We ran MACE-MPA-0 (machine-learned potential) on Ba3TaZr2O9 (P4/mmm) (remark: without LO-TO splitting) and found that its highest-frequency Γ mode without LO–TO splitting is 631 cm⁻¹. We ran optB86b-vdW on ordered Si0.5Ge2.5N4 (Pm) (shear strain of +2.25% between the [010] and [001] directions) and found that its electron effective mass is 0.27 m_e. When LiAgIn2 (F-43m) is calculated with PET-MAD-S 1.6 (machine-learned potential), the lowest zone-center optical phonon frequency (negative if imaginary) is 59.75 cm⁻¹. When AgSbSe2 (P3m1) (pressurized to 2 GPa) is calculated with hybrid DFT (HSE06), the computed bandgap energy is 0.58 eV. Experimentally, AgSbSe2 (Fm-3m) at ambient pressure has a band gap of 0.58 eV (298 K). When ordered In0.75Al0.25P (R3m) (+1% biaxial strain parallel to (0001)) is calculated with DFT (PBEsol) (remark: doubtful), the static dielectric constant ε_0 is 13.5. When cubic BP is calculated with DFT (PBE), the relative permittivity ε_r (electronic contribution, averaged over directions) is 9.157. Experimentally, BP (F-43m) has an electronic permittivity of 8.6 (zincblende). When NbCo2Al (P4/mmm) is calculated with DFT (PBE), the net magnetic moment μ is 0.48 μ_B/atom. In the lab, NbCo2Al (Fm-3m) shows a saturation moment per atom of 0.338 μB (at 4.2 or 5 K). When TaVO5 (I4mm) is calculated with DFT (PBE), the heat of formation is -2.42 eV atom⁻¹. We ran non-SCC DFTB (tight binding) on α-quartz SiO2 (remark: without LO-TO splitting) and found that its highest-frequency Γ mode without LO–TO splitting is 1178 cm⁻¹. In experiments on it, the highest zone-centre phonon is 1157 cm⁻¹ (1.5 K, infrared reflectivity fit). We ran DFT (PBE) on L12 TiCo3 (Pm-3m) (at 16 GPa) and found that its mean density of states in a window of roughly ±0.2 eV centred on E_F is 1.156 states/eV per atom and its average Fermi velocity is 2.599 10⁵ m/s. We ran PBE0@PBE on Cd4PTe2Br (Pmm2) and found that its computed minimum direct band gap is 1.577 eV. When Gd3CeO4 (Amm2) (pressurized to 15 GPa) is calculated with hybrid DFT (HSE06), the highest spin moment of any atom is 7.009 Bohr magnetons. We ran PBE+D3(BJ) on HfS2 (P63mc) and found that its G_VRH is 24.66 GPa, its VRH Young's modulus is 61.52 GPa, its energy relative to the 1T phase is 5.67 meV/atom and its Hill-averaged Poisson ratio is 0.247. When CoAg (P63/mmc) is calculated with DFT (PBEsol), the a is 2.667 Å, the c lattice constant is 8.922 Å, the ρ is 10.08 g/cc and the mean nearest-neighbour distance is 2.667 Å. When VAl3O6 (R3) is calculated with DFT (r2SCAN), the net magnetic moment μ is 0.20 μ_B/atom. When ε-FeSi (P213) is calculated with vdW-DF2, the lowest zone-center optical phonon frequency (negative if imaginary) is 216.0 cm⁻¹. We ran DFT (PBE) on W3Ge2Si4 (Cm) (pressurized to 2 GPa) and found that its mean density of states in a window of roughly ±0.2 eV centred on E_F is 0.140 states/eV per atom. We ran SevenNet-l3i5 (machine-learned potential) on Rb2MnHgF6 (Fm-3m) and found that its cell volume per atom is 17.7 A^3/atom. We ran PBE+D3(BJ) on ordered InTe0.25Se0.25S0.5 (P3m1) and found that its lowest zone-center optical phonon frequency (negative if imaginary) is 12.45 cm⁻¹. We ran AM05 on Co5Pd (Amm2) and found that its mean density of states in a window of roughly ±0.4 eV centred on E_F is 0.961 states/eV per atom, its spin polarization P close to the Fermi level is -57.78 % and its highest spin moment of any atom is 1.711 Bohr magnetons. When Ga4As3Sb (Amm2) is calculated with DFT (PBEsol), the heat of formation is -0.24 eV atom⁻¹. We ran r²SCAN+D3(BJ) on TlInNP (R3m) (pressurized to 3 GPa) and found that its cell volume per atom is 20.2 A^3/atom. We ran LAK on Cd3SSeTe (Imm2) (remark: doubtful: it includes the strain energy of another functional's geometry) and found that its heat of formation is -0.75 eV atom⁻¹. When PbSiGeC (R3m) is calculated with PET-OMAD-S (machine-learned potential), the bulk modulus B is 78 GPa. We ran DFT (PBE) on La2FeAlO6 (Fm-3m) (remark: not the ground state) and found that its heat of formation is -2.80 eV atom⁻¹. When ordered AlTe0.5Se0.5 (R3m) is calculated with PBE+D3(BJ) (remark: without LO-TO splitting), the highest-frequency Γ mode without LO–TO splitting is 447 cm⁻¹. We ran DFT-LDA on a nanosheet of VSSe (+1% in-plane biaxial strain) (remark: doubtful) and found that its ΔE vs. the undeformed cell is 1.919 meV/atom and its mean normal membrane stress (tension positive) is 0.964 N/m. When a nanosheet of SnSe2 is calculated with LAK, the computed bandgap energy is 1.41 eV. When WRuAl3 (I4mm) is calculated with DFT (PBEsol), the mean density of states in a window of roughly ±0.2 eV centred on E_F is 0.746 states/eV per atom. We ran DFT (r2SCAN) on Pb3ZrTi2O9 (Pmm2) (under biaxial strain of +2% in the (001) plane, other dimensions fixed) (remark: doubtful) and found that its hole effective mass (harmonic mean over directions) is 0.601 m_e. When Sr2ZnMoO6 (Fm-3m) (-1% biaxial strain parallel to (110)) is calculated with DFT (PBE), the cell volume per atom is 12.7 A^3/atom. Experimentally, unstrained Sr2ZnMoO6 (I4/m) has a volume of 12.46 Å³/atom (diffraction). We ran r²SCAN+D3(BJ) on LiCuS (F-43m) and found that its heat of formation is -0.90 eV atom⁻¹.